First-principles data

Crystal  Symmetry  System  lab value  Method  Remark  Result
STeW  -  ultrathin sheet  -  DFT-PBEsol  -  mean distance to the nearest neighbour 2.514 Å; height between the outermost atoms 3.386 Å; lattice constant a 3.319 Å; mean distance from the W site to its 6 nearest neighbours 2.562 Å
rhombohedral ordered Cd0.5Zn0.5Se0.5Te0.5  R3m, rhombohedral  -3.6% biaxial strain in the (10-10) plane  -  Stillinger-Weber (force field)  -  volume 27 Å³ per atom
Li2CdSiS4  I-4  -  -  PBE+D3(BJ)  -  volume 20 Å³ per atom
columbite O2Ti  -  +1% biaxial strain in the (100) plane  O2Ti (Pbcn): a = 4.531, b = 5.501, c = 4.906 Å (powder, on the paper's own axes); unstrained O2Ti (srilankite, Pbcn): density = 4.37 g/cm³  DFT (LDA)  -  lattice constant a 4.455 Å; lattice constant b 5.500 Å; lattice constant c 4.902 Å; density 4.416 g/cm³; mean distance to the nearest neighbour 1.867 Å; shortest distance from O to its first shell of neighbours 1.867 Å
cubic LiRuZn2  Fm-3m, cubic  -  -  DFT-PBE  -  density of states within about 0.2 eV of the Fermi level 0.438 states/eV per atom; mean Fermi velocity 5.309 10⁵ m/s
rhombohedral Sb  -  at 6 GPa  -  DFT-PBEsol  doubtful  density of states within about 0.2 eV of the Fermi level 0.220 states/eV per atom
Ta3WC4  C2/m  C2/m order with 46% unlike pairs  -  DFT-PBE  -  volume 11 Å³ per atom
orthorhombic AsPSnZn  I212121, orthorhombic  -1% biaxial strain in the (001) plane  -  DFT-PBE  -  energy relative to the unstrained cell 1.514 meV/atom; mean in-plane stress, positive in tension -0.953 GPa